DFT results

With PBEsol+DMFT, we obtain for KRbMnF5 (Pmmm) a maximum long-time d-shell magnetic moment in the paramagnetic phase of 3.914 Bohr magnetons and a max. instantaneous d moment of 3.964 Bohr magnetons.
Calculations on BaGe₂Mn₂ (I4/mmm) ((001) biaxial strain, ε = -1%) with r²SCAN yield a DOS near EF (about ±0.2 eV) of 0.723 states/eV per atom, a spin polarisation of the electronic states near the Fermi level of 0.78 % and a maximum spin magnetic moment on a single atom of 2.909 Bohr magnetons. Experiment gives unstrained BaGe2Mn2 (I4/mmm) an ordered moment of 3.66 μB (for Mn, 2 K, neutron powder diffraction).
Calculations on AlFe₈Ti₃ (P3m1) with MACE-MPA-0 (machine-learned potential) yield a C44 of 59.36 GPa, a VRH Poisson's ratio of 0.258, a longitudinal wave speed cL in a polycrystal of 5.562 km s⁻¹, a vt (polycrystal) of 3.178 km s⁻¹ and a Debye temperature ΘD from the average sound velocity of 451.7 K.
Calculations on In3Ga4NAs6 (Cm) with r²SCAN yield a mean N-site bond distance (CN = 4) of 2.200 Å.
With WC, we obtain for MnPd₂Sb (Fm3̄m) (in the unit cell of MnNi₂Sb) a DOS near EF (about ±0.2 eV) of 0.402 states/eV per atom, a mean Fermi velocity ⟨vF⟩ of 5.941 10⁵ m/s, a spin polarisation of the electronic states near the Fermi level of -14.84 % and a maximum spin magnetic moment on a single atom of 3.504 Bohr magnetons.
With PBEsol, we obtain for MnRu₂Sb (Fm3̄m) a length of lattice vector a of 6.161 Å, a ρ of 10.76 g/cc and an avg. NN distance rNN of 2.668 Å. When it is measured, a = 6.2 Å (L2_1).
Calculations on BaBiCu₂Sb (Pmmn) with PBEsol yield a computed band gap of 0.0 eV.
Calculations on Ti2Al2C3 (C2/m) (+6.75% shear strain between [001] and [010]) with PBEsol+DMFT yield a maximum long-time d-shell magnetic moment in the paramagnetic phase of 0.083 Bohr magnetons, a max. instantaneous d moment of 1.497 Bohr magnetons and an effective mass enhancement of 1.065.
Calculations on Zr2CrAg (P4/mmm) (-1% biaxial strain in the (001) plane) with PBEsol yield a DOS near EF (about ±0.2 eV) of 1.000 states/eV per atom, a mean Fermi velocity ⟨vF⟩ of 3.080 10⁵ m/s, a strain energy per atom of 1.468 meV per atom and a direction-averaged in-plane stress σip (positive for tension) of -1.271 GPa.
With HSE06, we obtain for NaScSe2 (P63/mmc) (on the lattice of NaScS2) a computed minimum direct band gap of 2.859 eV.
With PBEsol, we obtain for MgO₃Si post-perovskite an electron effective mass of 0.38 m_e.
Calculations on AgAlAu (Cmmm) with TM yield a DOS near EF (about ±0.4 eV) of 0.245 states/eV per atom.
With r²SCAN, we obtain for Be₂Se₄Sn₃Te (R3m) (in the unit cell of Cd₃Be₂Se₄Te) a computed band gap of 0.0 eV.
Calculations on CN₄Si₂ (Aea2) (-1% strain applied along the [010] axis) with SevenNet-l3i5 (machine-learned potential) yield an atomic volume of 13 Å^3/atom.
Calculations on Li₂Te₃U (C2/m) with SevenNet-0 (machine-learned potential) yield a softest optical mode frequency at q = 0 (negative if unstable) of 41.78 1/cm.
Calculations on C18H12 (C2/c) with HSE06+D3 yield an atomic volume of 9 Å^3/atom. As measured, it has a volume of 9.49 Å³/atom (125 K, diffraction).